Calculated properties

According to HSE06+D4, monoclinic Mg2CaAs2 in C2/m, monoclinic has a theoretical VBM–CBM gap of 1.90 eV.
At the PBEsol level, the (1 0 0) surface of tetragonal NiPtGe in I-4m2, tetragonal (t_film = 9.7 Å) (remark: doubtful: it includes the strain energy of another functional's geometry) shows a surface energy of 1.52 J/m^2.
According to WC, the (11-20) surface of BaNa9 in P-6m2 (3.9 Å film) (remark: doubtful: it includes the strain energy of another functional's geometry) has a surface energy of 0.30 J/m^2.
According to PBEsol, Ti substituting for Ta in Ta3CN2 in R32 (1 in 12) has a substitutional energy of -0.10 eV.
At the vdW-DF-cx level, a neutral hafnium-on-zirconium antisite defect in monoclinic Zr2Hf3N5 in C2/m, monoclinic (30-atom simulation cell) shows an electronic density of states near the Fermi level (within about 0.4 eV) of 0.306 states/eV per atom.
According to r2SCAN+D3(BJ)-ATM, a neutral aluminum vacancy defect (site 2 of 3) in monoclinic GaAl3O6 in Cm, monoclinic (30-atom simulation cell) has a total spin moment per cell of 3 Bohr magnetons and a maximum spin magnetic moment on a single atom of 0.750 Bohr magnetons.
At the MACE-MPA-0 (machine-learned potential) level, a neutral oxygen vacancy defect (next to 1 Si and 2 Ti) in orthorhombic titanium orthosilicate in Pnc2, orthorhombic (vs. pure elements, 24 atoms/cell) shows a defect formation enthalpy ΔHf of 5.45 eV.
According to PBE, the (1 0 0) surface of orthorhombic zirconium titanate in Pmn2_1, orthorhombic (t_film = 7.8 Å) has an EA of 3.61 eV.
At the PBE level, the (001) surface of La2SO6 in C2/c (12.1 Å film) shows a surface energy of 0.68 J/m^2.
At the PET-OMat-S (machine-learned potential) level, Si substituting for P in Na4HgP2 in R-3m (1 in 8) shows a substitutional energy of 1.91 eV.
According to r2SCAN, CrZrO3 in Pnma (remark: not the ground state) has a maximum spin magnetic moment on a single atom of 3.677 Bohr magnetons.
According to CHGNet 0.3.0 (machine-learned potential), the (1 1 0) surface of cubic erbium arsenide in Fm-3m, cubic (t_film = 4.0 Å) (remark: not the ground state) has a surface energy of 0.82 J/m^2.
According to PBEsol, orthorhombic BaPd2SbBi in Pmm2, orthorhombic has an electronic density of states near the Fermi level (within about 0.2 eV) of 0.548 states/eV per atom.
At the PBE level, a neutral C interstitial in Ni4GeSi3 in Pm (32-atom cell) shows an electronic density of states near the Fermi level (within about 0.4 eV) of 0.343 states/eV per atom.
According to PET-OMAD-S (machine-learned potential), In6PSb5 in P-3m1 has a lowest optical-branch frequency at the BZ center (negative for an imaginary mode) of 31.21 cm⁻¹.
According to PBEsol, YScTaNbO8 in P2 has a volume per atom of 11.9 Å^3/atom.
At the PBEsol level, the (0 0 1) surface of germanium-III (slab thickness 8.8 Å, H-passivated) shows an E_surf with the bulk solid and H2 molecules as reference states of 0.507 J/m^2.
At the revTPSS level, a 2D sheet of orthorhombic MoWTe4 in Pmma, orthorhombic (3-layer-thick film) shows an EA of 3.88 eV.
According to PBE, spinel GeNi2O4 has a volume per atom of 10.3 Å^3/atom.
According to WC, rock-salt RbH in Fm-3m has a theoretical VBM–CBM gap of 2.75 eV. When RbH (Fm-3m) is measured, the band gap is 4.91 eV (powder, optical transmission).
At the PBEsol level, orthorhombic KCsS3 in Cmc2_1, orthorhombic shows an average high-frequency dielectric constant of 4.183 and a n_avg (long-wavelength limit, mean over directions) of 2.045.
At the r2SCAN+D3(BJ) level, a 2D sheet of monoclinic BiSb5Te9 in Cm, monoclinic (2-layer-thick film) shows an EA of 4.28 eV.
According to HSE06@PBE, a chlorine-for-oxygen substitution (site 1 of 2) in tetragonal Mo2PbCaO8 in I-4, tetragonal (doped with 12.5% chlorine) has a theoretical largest energy gap near the Fermi level of 1.944 eV, a theoretical E_LUMO − E_HOMO of 1.799 eV, a total spin moment per cell of 1 Bohr magnetons and a maximum spin magnetic moment on a single atom of 0.720 Bohr magnetons.
According to r2SCAN, SnSiGe2 in Cm has an energy relative to the composition-weighted average of SiGe and SnGe in their P63mc forms of 17.33 meV per atom.